Calculated properties

Crystal  Space group  Case  Theory  Remark  Volume per atom [Å3/atom]  expt.
Pd4Cu5  C2/m  -  GGA-PBEsol  -  13.0  -
β-Y2NCl3  -  ε_[010] = +2.4%, uniaxial  r²SCAN  -  23.1  unstrained Y2NCl3 (C2/m): volume = 21.86 Å³/atom (diffraction)
Pd4NiAuSn2  Pmmm  -  HISS  -  15.7  -
Yb2PdPtSb2  P-4m2  -  GGA-PBEsol  -  23.1  -
Au2NiSn  P4/mmm  -  LDA  -  16.6  -
Rh3AgCu2Al2  Pmmm  -  r²SCAN  -  13.4  -
CrPd3  I4/mmm  (001) biaxial strain, ε = -1.6%  rMS-RPBEl  doubtful  14.5  -
CS2  P4_2/mnm  -  vdW-DF2  -  28.4  -
Ti4Mo3  Cm  at 15 GPa  GGA-PBEsol  -  14.5  -
HfSi3C2Ge2  P-4m2  -  vdW-DF2  -  16.7  -
TaAs  I4_1md  ε_[100] = +2%, uniaxial  optPBE-vdW  -  18.0  -
TiAlCu3  R-3m  R-3m atomic arrangement with 37% mixed pairs  SevenNet-0 (machine-learned potential)  -  13.4  -
Ge3Sn6C  R3m  -  PET-OMAD-S (machine-learned potential)  -  27.0  -
C20H20F6O4PS12  P-1  at 6 GPa  BEEF-vdW  -  10.0  C20H20F6O4PS12 (P-1) at ambient pressure: volume = 12.20 Å³/atom (293 K, diffraction)
RbTe3  C2/m  -  GGA-PBEsol  -  44.3  -
EuCo4As3  P4/mmm  -  GGA-PBEsol  -  14.8  -
TiMoPtSi3  Amm2  ε_[001] = +2.4%, uniaxial  GGA-PBEsol  -  14.4  -
MnAu4Mg3  I4/mmm  (001) biaxial strain, ε = +0.75%  SevenNet-0 (machine-learned potential)  -  17.6  -
YCuSi  P4/nmm  at 6 GPa  PET-OMat-S (machine-learned potential)  -  17.4  YCuSi (P63/mmc) at ambient pressure: volume = 18.49 Å³/atom (diffraction)
AgAl5  P-3m1  -  PET-OMat-S (machine-learned potential)  -  16.6  -
AgHgInTe3  Cm  Cm atomic arrangement with 57% mixed pairs  GGA-PBEsol  -  33.6  -
C10H6S2  P-1  at 0.5 GPa  HSE06+D3  -  11.1  C10H6S2 (P-1) at ambient pressure: volume = 11.80 Å³/atom (298 K, diffraction)
PbCdSn2Te4  Imma  -  GGA-PBEsol  -  30.4  -
C14 Laves phase TiCr2  -  (0001) biaxial strain, ε = -1%  r2SCAN+rVV10  -  13.0  unstrained TiCr2 (P63/mmc): volume = 14.05 Å³/atom (diffraction)
zinc blende InSb  -  (110) biaxial strain, ε = -0.8%  r²SCAN  -  34.9  unstrained InSb (F-43m): volume = 33.85 Å³/atom (diffraction)
Hg3ZnS4  P-43m  P-42m ordered phase  GGA-PBEsol  -  23.7  -
CaLaGaSn  Amm2  -  vdW-DF3-opt1  -  28.3  -
TiGa7  Fm-3m  (001) biaxial strain, ε = +1%  HSE  -  17.0  -
Pb3CdSSe3  P4mm  (001) biaxial strain, ε = -0.5%  GGA-PBEsol  -  26.0  -
BaAl2O4  P6_322  -  MS2  -  14.8  volume = 14.88 Å³/atom (diffraction)
CoNi  Pmma  at 20 GPa  MACE-MPA-0 (machine-learned potential)  -  10.1  -
Zr8OsRu  P-1  -  r²SCAN  -  20.8  -